DFT results

tetragonal BaZnGe3 (space group I4mm, tetragonal) / r2SCAN meta-GGA / atomic volume 22.6 A^3/atom
MoNi3Zn2 (space group P4/mmm) / r2SCAN meta-GGA / atomic volume 12.0 A^3/atom
orthorhombic Cs2LiCdBr5 (space group Cmc21, orthorhombic) / r2SCAN+rVV10 / atomic volume 34.8 A^3/atom
Ca4PtBi (space group C2/c) / r2SCAN meta-GGA / atomic volume 31.8 A^3/atom
orthorhombic ScFeZn (space group Imma, orthorhombic) / r2SCAN meta-GGA / atomic volume 15.7 A^3/atom
tetragonal Sr2Rh4AgSb3 (space group P-4m2, tetragonal) / r2SCAN meta-GGA / atomic volume 21.5 A^3/atom
orthorhombic La2PdPtSi4 (space group Amm2, orthorhombic) / r2SCAN meta-GGA / atomic volume 19.7 A^3/atom
monoclinic In(SeH)Se (space group Cc, monoclinic) / r2SCAN+rVV10 / atomic volume 24.3 A^3/atom
monoclinic Ni3Rh8 (space group C2/m, monoclinic) / r2SCAN meta-GGA / atomic volume 13.1 A^3/atom
orthorhombic V2Mo5Cr (space group Pbam, orthorhombic) / r2SCAN meta-GGA / atomic volume 14.6 A^3/atom
tetragonal BiAlSCl4 (space group I-4, tetragonal) / r2SCAN+rVV10 / atomic volume 27.3 A^3/atom; vs experiment: volume = 27.54 Å³/atom (diffraction)
tetragonal Co4Ga (space group I4/m, tetragonal) / r2SCAN meta-GGA / atomic volume 11.4 A^3/atom
tetragonal V4Cr3Pt (space group P4/mmm, tetragonal) / r2SCAN meta-GGA / atomic volume 13.2 A^3/atom
Ba2PtSi (space group P21/m) / r2SCAN meta-GGA / atomic volume 31.3 A^3/atom
orthorhombic BaCa2WN4 (space group Pmn21, orthorhombic) / r2SCAN meta-GGA / atomic volume 18.4 A^3/atom
Co6O5F7 (space group P1) / r2SCAN+U / atomic volume 10.4 A^3/atom